Computed values

[r2SCAN] Mo3N4 (#176), (11-20) surface plane: WF = 4.99 eV
[r2SCAN] Ba16TiOsW6O40 (#8): density = 7.06 g/cm3, signed distance to the hull of all other phases (positive above) = 14 meV atom⁻¹, cohesive energy of the solid = 6.09 eV/atom
[r2SCAN] Ba3Mo2O9 (#167), (01-12) surface plane: surface formation energy = 0.43 J m⁻²
[r2SCAN+rVV10] Rb3InSb2 (#72): density = 4.01 g/cm3, signed distance to the hull of all other phases (positive above) = -3 meV atom⁻¹, cohesive energy of the solid = 2.35 eV/atom
[HSE06] Cs2Y2OF6 (#71): formation energy = -3.63 eV/atom
[r2SCAN] Cu2NiFeS4 (P-42m): incompressibility = 86 GPa
[PBEsol] Re5RuAl7 (#129), (001) surface plane: surface formation energy = 1.84 J m⁻²
[r2SCAN+rVV10] LiMg4GaO6 (Cmmm): formation energy = -2.72 eV/atom
[r2SCAN+rVV10] Na2Ba2O3 (P63/mmc): density = 4.91 g/cm3, cohesive energy of the solid = 4.35 eV/atom
[PBEsol] Ta2Si (#140): G = 120 GPa, Young modulus = 306 GPa
[r2SCAN+rVV10] CsMgP (P4/nmm): incompressibility = 28 GPa
[r2SCAN+U] Li5Mo3O12 (#2): calculated Eg = 1.10 eV
[r2SCAN] YAl2 (Cmmm): calculated Eg = 0.00 eV [measured: YAl2 (Fd-3m): band gap = 0 eV (a metal, no gap)]
[r2SCAN] FeAg6Al2 (#139): mean atomic volume = 15.8 Å³ per atom
[r2SCAN] pyrite-type PtBi2: density = 13.13 g/cm3, signed distance to the hull of all other phases (positive above) = 13 meV atom⁻¹, cohesive energy of the solid = 3.68 eV/atom, electronic DOS g(EF) = 0.28 per eV per atom [measured: density = 13.526 g/cm³ (pyrite, 298 K)]
[r2SCAN] Ni3PtGe4 (#6), (011) surface plane, NM calculation: surface formation energy = 1.23 J m⁻²
[r2SCAN+rVV10] RhOsSbTeS2 (#4), (100) surface plane: surface formation energy = 1.36 J m⁻²
[r2SCAN] ordered Mg0.5Hg0.5SiN2 (#82): incompressibility = 188 GPa
[rev-vdW-DF2] Ga2OSe2 (#166): mean atomic volume = 22.8 Å³ per atom
[HSEsol] LaNb3O9 (#33): magnetic moment = 0.00 Bohr magnetons per atom
[r2SCAN] Zr3Ga (#223): calculated Eg = 0.00 eV
[r2SCAN, harmonic] orthorhombic ZnGeN2 (Pna21), element: N: frequency of the lowest-lying optic mode at the Brillouin-zone centre (r²SCAN, imaginary taken as negative) = 131 cm^-1, max. phonon frequency at q = 0 (r2SCAN, without NAC) = 785 cm^-1, minimum r2SCAN phonon frequency at cell-doubling zone-boundary points (negative if imaginary) = 97 cm^-1, frequency of the most unstable phonon mode from r2SCAN (negative, or 0 if all modes are stable) = 0 cm^-1, highest phonon frequency calculated with r2SCAN = 822 cm^-1, r²SCAN mean phonon frequency = 415 cm^-1 [measured: highest zone-centre phonon = 785.9 cm⁻¹ (single crystal, polarized micro-Raman)]
[r2SCAN+rVV10] ordered K2Hg0.75Cd0.25Te (#221): magnetic moment = 0.00 Bohr magnetons per atom
[r2SCAN+U+rVV10] Pb2Ti5O12 (#11): calculated smallest valence-to-conduction band separation at the same k-point = 2.98 eV
[r2SCANh] Cs3NaCu2Te2S (#63): formation energy = -0.88 eV/atom
[r2SCAN] FeIrAl2 (#139), (101) surface plane: surface formation energy = 2.04 J m⁻²
[r2SCAN+rVV10] NaSnN (P63mc), (20-21) surface (remark: may be polar): surface formation energy = 1.01 J m⁻²
[r2SCAN] ThNiH3 (#63): formation energy = -0.49 eV/atom
[r2SCAN] SnSi2P3 (#83): density = 2.45 g/cm3, signed distance to the hull of all other phases (positive above) = 58 meV atom⁻¹, cohesive energy of the solid = 3.87 eV/atom
[r2SCAN] MoPt2 (#71): incompressibility = 296 GPa
[r2SCAN+U] Cu2Sc2O5 (Pna21): mean atomic volume = 11.2 Å³ per atom [measured: volume = 11.26 Å³/atom (diffraction)]
[r2SCAN+rVV10] ZrSn2N4 (#74), (001) surface plane: surface formation energy = 1.83 J m⁻²